PBE predicts that PbFCl-type yttrium oxide chloride ((110)-plane biaxial strain: +4.5%) has a lattice parameter a of 3.954 Å, a c-axis length of 7.061 Å, a mass per unit volume of 4.232 g/cm³, a nearest-neighbor distance averaged over all atoms of 2.528 Å, a shortest O nearest-neighbour distance of 2.264 Å and a maximum first-shell O–neighbour separation r_max of 2.264 Å. Experimentally, unstrained YOCl (P4/nmm) has a = 3.903, c = 6.597 Å (diffraction).
PBEsol predicts that cubic BePr₃PSe₄ (P4̄3m, #215) (at 1 GPa) has a lattice parameter a of 6.163 Å, a mass per unit volume of 5.524 g/cm³, a nearest-neighbor distance averaged over all atoms of 2.500 Å, a shortest Be nearest-neighbour distance of 2.157 Å, a maximum first-shell Be–neighbour separation r_max of 2.157 Å and a volume strain εV of -1.602 %.
PBE gives monoclinic In₃GaAl₂N₆ (Cm, #8) ((100)-plane biaxial strain: -1%) a lattice parameter a of 12.47 Å, a b-axis length of 3.314 Å, a c-axis length of 7.948 Å, a mass per unit volume of 5.776 g/cm³, a nearest-neighbor distance averaged over all atoms of 1.991 Å and a shortest Al nearest-neighbour distance of 1.883 Å.
PBE+U gives orthorhombic Ca₂Mn₂CuO₅ (Cmmm, #65) a lattice parameter a of 4.046 Å, a b-axis length of 19.96 Å and a c-axis length of 3.221 Å.
PBEsol gives TaNb2VO10 (Amm2) a lattice parameter a of 7.010 Å, a b-axis length of 7.027 Å, a c-axis length of 9.256 Å, a mass per unit volume of 4.208 g/cm³, a nearest-neighbor distance averaged over all atoms of 1.813 Å and a shortest O nearest-neighbour distance of 1.720 Å.
PBEsol predicts that rhombohedral AgCrSSe (R3m, #160) (+1% strain applied along the [0001] axis) has a lattice parameter a of 3.566 Å, a c-axis length of 20.57 Å, a mass per unit volume of 5.959 g/cm³, a nearest-neighbor distance averaged over all atoms of 2.417 Å, a shortest Ag nearest-neighbour distance of 2.394 Å and a maximum first-shell Ag–neighbour separation r_max of 2.394 Å.
rev-vdW-DF2 predicts that tetragonal PbCuO₂ (P4/nmm, #129) ((001)-plane biaxial strain: -0.8%) has a lattice parameter a of 3.831 Å, a c-axis length of 8.608 Å, a mass per unit volume of 7.958 g/cm³, a nearest-neighbor distance averaged over all atoms of 2.044 Å, a shortest Pb nearest-neighbour distance of 2.316 Å and a maximum first-shell Pb–neighbour separation r_max of 2.316 Å.
PBE gives tetragonal Re₂MoO₉ (P4/mmm, #123) a lattice parameter a of 3.799 Å, a c-axis length of 11.41 Å, a mass per unit volume of 6.173 g/cm³, a nearest-neighbor distance averaged over all atoms of 1.890 Å, a shortest Re nearest-neighbour distance of 1.870 Å and a maximum first-shell Re–neighbour separation r_max of 1.904 Å.
PBE gives trigonal ordered Mg₀.₅Zn₀.₅O (P3m1, #156) ((0001)-plane biaxial strain: +1%) a lattice parameter a of 3.331 Å, a c-axis length of 10.32 Å, a mass per unit volume of 4.074 g/cm³, a nearest-neighbor distance averaged over all atoms of 2.004 Å, a shortest Zn nearest-neighbour distance of 2.009 Å and a maximum first-shell Zn–neighbour separation r_max of 2.028 Å.
PBEsol gives NaMg4Sc (F-43m) a lattice parameter a of 8.398 Å, a mass per unit volume of 1.852 g/cm³, a nearest-neighbor distance averaged over all atoms of 3.126 Å, a shortest Sc nearest-neighbour distance of 3.480 Å and a maximum first-shell Sc–neighbour separation r_max of 3.637 Å.
PBE gives orthorhombic HfTaSiGe (Pmm2, #25) (at 16 GPa) a lattice parameter a of 3.667 Å, a b-axis length of 7.473 Å, a c-axis length of 4.599 Å, a mass per unit volume of 12.13 g/cm³, a nearest-neighbor distance averaged over all atoms of 2.604 Å and an avg. NN distance at the Hf site (12 neighbors) of 2.858 Å.
PBE gives rhombohedral BiFeO3 (R3c) a lattice parameter a of 5.619 Å, a c-axis length of 14.01 Å, a mass per unit volume of 8.135 g/cm³, a nearest-neighbor distance averaged over all atoms of 2.026 Å, a shortest O nearest-neighbour distance of 1.955 Å and a maximum first-shell O–neighbour separation r_max of 2.489 Å. When BiFeO3 (R3c) is measured, a = 5.581, c = 13.876 Å (rhombohedral perovskite, powder, calcined at 800 C, multiphase sample, XRD Rietveld) and the density is 8.38 g/cm³ (bulk).
PBEsol gives orthorhombic dicalcium ruthenate (Cmce, #64) a lattice parameter a of 12.45 Å, a b-axis length of 5.235 Å, a c-axis length of 5.238 Å, a mass per unit volume of 4.771 g/cm³, a nearest-neighbor distance averaged over all atoms of 2.053 Å and a shortest O nearest-neighbour distance of 1.915 Å.
PBE predicts that LaPd2Ge2 (I4/mmm) has a lattice parameter a of 4.411 Å, a c-axis length of 10.19 Å, a mass per unit volume of 8.324 g/cm³, a nearest-neighbor distance averaged over all atoms of 2.707 Å, a shortest La nearest-neighbour distance of 3.366 Å and a maximum first-shell La–neighbour separation r_max of 3.370 Å. Measurements on LaPd2Ge2 (I4/mmm) find a = 4.338, c = 10.063 Å (CeAl2Ga2 type).
rev-vdW-DF2 gives orthorhombic AlB₃N₃P (Imm2, #44) a lattice parameter a of 5.706 Å, a b-axis length of 6.450 Å, a c-axis length of 4.972 Å, a mass per unit volume of 2.403 g/cm³ and a nearest-neighbor distance averaged over all atoms of 1.553 Å.
PBE+U gives monoclinic Gd₂EuPd₉As₆ (C2/m, #12) a lattice parameter a of 16.90 Å, a b-axis length of 4.088 Å, a c-axis length of 10.20 Å and a cell angle beta (conventional cell) of 108.4 °.
PBEsol gives GdTaO4 (P2/c) (+3% biaxial strain in the (001) plane) a lattice parameter a of 5.310 Å, a b-axis length of 5.640 Å, a c-axis length of 5.226 Å, a mass per unit volume of 8.599 g/cm³, a nearest-neighbor distance averaged over all atoms of 1.994 Å and a shortest O nearest-neighbour distance of 1.890 Å. Experiment gives GdTaO4 (P2/c) a = 5.17 Å (on the paper's own axes).
PBE predicts that WMoN2 (P3m1) has a lattice parameter a of 2.861 Å, a c-axis length of 11.52 Å, a mass per unit volume of 12.52 g/cm³ and a nearest-neighbor distance averaged over all atoms of 2.164 Å.
PBE+D3(BJ) predicts that gamma-indium(II) selenide (R3m, #160) has a lattice parameter a of 4.038 Å, a c-axis length of 24.92 Å, a mass per unit volume of 5.488 g/cm³, a nearest-neighbor distance averaged over all atoms of 2.662 Å, a shortest In nearest-neighbour distance of 2.662 Å and a maximum first-shell In–neighbour separation r_max of 2.793 Å. In the lab, it shows a = 4 Å (rhombohedral, X-ray diffraction) and a density of 5.53 g/cm³ (rhombohedral).
PBEsol gives monoclinic TiV₂NbO₈ (Pm, #6) ((010)-plane biaxial strain: -1%) a lattice parameter a of 6.018 Å, a b-axis length of 3.895 Å, a c-axis length of 8.480 Å, a mass per unit volume of 3.097 g/cm³, a nearest-neighbor distance averaged over all atoms of 1.826 Å and a shortest V nearest-neighbour distance of 1.742 Å.
PBE predicts that orthorhombic Nb₃N₅ (Cmcm, #63) (+1.2% strain applied along the [100] axis) has a lattice parameter a of 3.934 Å, a b-axis length of 10.27 Å, a c-axis length of 10.30 Å, a mass per unit volume of 5.566 g/cm³, a nearest-neighbor distance averaged over all atoms of 1.997 Å and a shortest N nearest-neighbour distance of 1.936 Å.
PBE gives TaNbN2 (P3m1) a lattice parameter a of 3.169 Å, a c-axis length of 18.19 Å, a mass per unit volume of 9.506 g/cm³ and a nearest-neighbor distance averaged over all atoms of 1.982 Å.
PBE gives cubic strontium disilicide a lattice parameter a of 6.556 Å, a mass per unit volume of 3.389 g/cm³ and a nearest-neighbor distance averaged over all atoms of 2.688 Å. In the lab, it shows a = 6.536 Å (single crystal, 295 K, single-crystal X-ray diffraction) and a density of 3.35 g/cm³ (cubic).
PBEsol predicts that tetragonal ZrVC₂ (P4/mmm, #123) ((001)-plane biaxial strain: -1.5%) has a lattice parameter a of 3.097 Å, a c-axis length of 4.403 Å, a mass per unit volume of 6.536 g/cm³, a nearest-neighbor distance averaged over all atoms of 2.190 Å, a shortest V nearest-neighbour distance of 2.190 Å and a maximum first-shell V–neighbour separation r_max of 2.202 Å.